hexagonal ScRbTe2 in P63/mmc; PET-OMAD-S (machine-learned potential); shear modulus (Hill average): 18.45 GPa; Young's modulus (Hill average): 46.32 GPa; elastic constant C11: 53.15 GPa; elastic constant C12: 19.50 GPa; elastic constant C13: 20.40 GPa; elastic constant C33: 57.64 GPa
orthorhombic VNbO5 in Ama2; DFT-PBEsol; energy of mixing from V2O5 and Nb2O5 in the Cc structure: -29.57 meV/atom
K2PCl5 in I4mm; DFT-r2SCAN (remark: without LO-TO splitting); highest zone-center phonon frequency: 490 cm-1
SrCaLa4In2N2 in I4/mmm, +1.2% uniaxial strain along [110]; CHGNet 0.3.0 (machine-learned potential); volume: 27.4 Å³/atom
monoclinic NaHSe (sodium hydrogen selenide) in P21/m; RPA@r²SCAN; formation energy: -0.73 eV/atom; vs experimental value: NaHSe (phase not stated): formation enthalpy -27.8 kcal/mol (298 K)
orthorhombic Lu2Ba2O5 in Ima2; DFT-PBEsol; formation energy: -3.16 eV/atom
rhombohedral ZnMgO2 in R3m, +1% (0001) biaxial strain; DFT-PBEsol (remark: without LO-TO splitting); highest zone-center phonon frequency: 535 cm-1
WMoPt2 in Pmm2; DFT-HSE06; density of states within about 0.2 eV of the Fermi level: 0.410 states/eV per atom; mean Fermi velocity: 5.438 10⁵ m/s
rhombohedral AuGeP in R3m; DFT-r2SCAN; mean electron effective mass: 0.17 m_e
cubic VAg3Te4 in P-43m; PET-OMAD-S+D3(BJ) (machine-learned potential); longitudinal speed of sound in a polycrystal: 2.431 km/s; transverse speed of sound in a polycrystal: 1.264 km/s; elastic Debye temperature: 137.8 K
KRbH2I4 in I422; DFT-r2SCAN; static dielectric constant: 9.5
triclinic Bi4O7 in P-1, +1.5% (100) biaxial strain; DFT-HSE06; computed smallest direct gap: 2.421 eV; vs experimental value: unstrained Bi4O7 (P-1): band gap 1.89 eV (optical gap quoted from earlier work)
Zr4CN2O in P2/m; DFT (LDA); density of states within about 0.2 eV of the Fermi level: 0.298 states/eV per atom
NbSiP in P4/nmm, +1.5% shear strain between [001] and [110]; DFT-PBEsol (remark: without LO-TO splitting); highest zone-center phonon frequency: 473 cm-1
tetragonal Mg4SeTe3 in I-42m; DFT-r2SCAN; volume: 31.7 Å³/atom
monoclinic Al6WMoTi4 in C2/m; PET-OMAD-S (machine-learned potential); shear modulus (Hill average): 70.15 GPa; Young's modulus (Hill average): 178.6 GPa; highest zone-centre vibration of the computed cell: 351.3 cm⁻¹; energy of mixing from Ti2MoAl3 and Ti2WAl3 in the Cmmm structure: 0.208 meV/atom; Poisson's ratio (Hill average): 0.273; longitudinal speed of sound in a polycrystal: 6.277 km/s
MgTe in R3m, at 1.5 GPa; PET-OMat-S (machine-learned potential); mean lattice thermal conductivity at 300 K: 7.147 W/(m K); lattice thermal conductivity across the c axis at 300 K: 7.165 W/(m K); lattice thermal conductivity along the c axis at 300 K: 7.111 W/(m K); mean lattice thermal conductivity at 300 K with a single isotope of each element: 7.345 W/(m K)
monoclinic ThLi2Rb2O4 in C2/m, +2.25% (010) biaxial strain; DFT-PBEsol; energy relative to the unstrained cell: 5.881 meV/atom; mean in-plane stress, positive in tension: 2.509 GPa
tetragonal AlGaInBN4 in I-4; rev-vdW-DF2; formation energy: -0.64 eV/atom
scheelite-type scandium vanadate, (110) in-plane biaxial strain of +2%, no out-of-plane cell relaxation; PET-OMAD-S (machine-learned potential); energy relative to the unstrained cell: 8.494 meV/atom; mean in-plane stress, positive in tension: 6.308 GPa
tetragonal SnCu2Ag2 in I4mm; DFT-HSE06; lowest optical phonon at the zone centre (negative if imaginary): 66.22 cm⁻¹
rhombohedral TlK2AsF6 in R3; MS-PBEl; hole mass (harmonic mean over directions): 1.132 m_e
monoclinic Te2SeSO8 in Cm, +3% (010) biaxial strain; DFT-r2SCAN; computed smallest direct gap: 3.622 eV
cubic ZnAu2Hf in Fm-3m; MS0; density of states within about 0.2 eV of the Fermi level: 0.394 states/eV per atom; mean Fermi velocity: 7.686 10⁵ m/s
orthorhombic AlV5 in Cmmm; DFT-HSE06 (remark: doubtful: it includes the strain energy of another functional's geometry); formation energy: -0.17 eV/atom
tetragonal CrNb5 in P4/mmm; DFT (LDA); density of states within about 0.2 eV of the Fermi level: 1.328 states/eV per atom
Sn2Si3Ge3 in Pm, +2% uniaxial strain along [001]; GFN1-xTB (tight binding); volume: 25.3 Å³/atom
tetragonal SnPtCa in P4/nmm; DFT-HSE06 (remark: without LO-TO splitting); highest zone-center phonon frequency: 197 cm-1
monoclinic TiLa2MgO6 in C2/m, +2.4% axial strain along [001] at fixed cross-section; DFT (LDA); computed smallest direct gap: 3.156 eV
D03 GaFe3; HSE12 (remark: doubtful; without LO-TO splitting); highest zone-center phonon frequency: 235 cm-1
rhombohedral PtCr3Hf2 in R-3m; DFT-HSE06; lowest optical phonon at the zone centre (negative if imaginary): 101.0 cm⁻¹
orthorhombic Na4Au2PBi in Amm2; PBEsol+D3(BJ)-ATM+SOC (remark: without LO-TO splitting); highest zone-center phonon frequency: 328 cm-1